Simulation summary

| Compound | Space group | Case | Functional | Cell volume per atom [Å³/atom] | lab value |
|---|---|---|---|---|---|
| Mo3Be | Cmcm | - | DFT (r2SCAN) | 13.6 | - |
| trigonal LiMnTiI₆ | P312, #149 | - | r2SCAN+U+rVV10 | 33.5 | - |
| trigonal Be₄Ni₂N₃ | P3̄m1, #164 | - | DFT (PBE) | 8.2 | - |
| zinc-blende MnAs | - | - | DFT (r2SCAN) | 23.4 | MnAs (Pnma): volume = 16.73 Å³/atom (diffraction) |
| orthorhombic VCl₃ | Fddd, #70 | - | r2SCAN+U | 24.2 | VCl3 (R-3): volume = 22.62 Å³/atom (diffraction) |
| cubic Lu₂Pt₆B | Fm3̄m, #225 | - | DFT (r2SCAN) | 15.9 | - |
| KAgCuSe2 | I-4m2 | - | DFT (r2SCAN) | 23.5 | - |
| trigonal ScBe₂C₂ | P3̄m1, #164 | - | DFT (r2SCAN) | 9.2 | - |
| trigonal K₂Na₄O₃ | P3̄m1, #164 | - | r2SCAN+rVV10 | 16.6 | - |
| tetragonal Li₂CN₂ | I4/mmm, #139 | - | hybrid DFT (HSE06) | 11.7 | volume = 11.78 Å³/atom (diffraction) |
| monoclinic RaSrAt₄ | Pm, #6 | - | DFT (r2SCAN) | 51.8 | - |
| orthorhombic Rb₂PtSe₂ | Immm, #71 | - | r2SCAN+rVV10 | 28.8 | - |
| monoclinic TlBiP₂S₆ | P2₁, #4 | - | r2SCAN+rVV10 | 23.8 | volume = 23.81 Å³/atom (273 K, diffraction) |
| rhombohedral MnTiF₆ | R3̄, #148 | - | DFT (PBE) | 15.7 | - |
| orthorhombic Cs₂Zn₃S₄ | Ibam, #72 | - | hybrid DFT (HSE06) | 26.2 | - |
| Pa2C2Te | I4/mmm | - | DFT (PBE) | 20.5 | - |
| tetragonal TiV₂Si | P4₂/mmc, #131 | - | DFT (PBE) | 13.8 | - |
| CsSbTeO6 | Imma | - | DFT (PBE) | 15.5 | - |
| tetragonal ScMn₄Al₈ | I4/mmm, #139 | - | DFT (r2SCAN) | 15.0 | volume = 14.99 Å³/atom (diffraction) |
| ilmenite-type NiMnO3 | R-3 | - | r2SCAN+U | 9.5 | - |
| Y6Rh2Sn | Immm | no spin | DFT (r2SCAN) | 26.4 | - |
| triclinic Ge₃B₄O₈Te₄ | P1, #1 | - | DFT (PBE) | 28.6 | - |
| monoclinic Mn₂O₃ | P2₁/c, #14 | - | r2SCAN+U+rVV10 | 10.4 | Mn2O3 (Ia-3): volume = 10.43 Å³/atom (diffraction) |
| orthorhombic Y₂Ni₅Cu₅ | Pmmm, #47 | - | DFT (r2SCAN) | 13.8 | - |